Simulation summary

- rock-salt ScN (Fm-3m), +1.5% biaxial strain in the (001) plane: GGA-PBEsol atomic volume 11.4 Å³/atom; vs experimental value: unstrained ScN (Fm-3m): volume 10.94 Å³/atom (diffraction)
- Sc2TiSiO7 (Cm), -1.2% biaxial strain in the (001) plane: rigid-ion Morse (force field) atomic volume 12.3 Å³/atom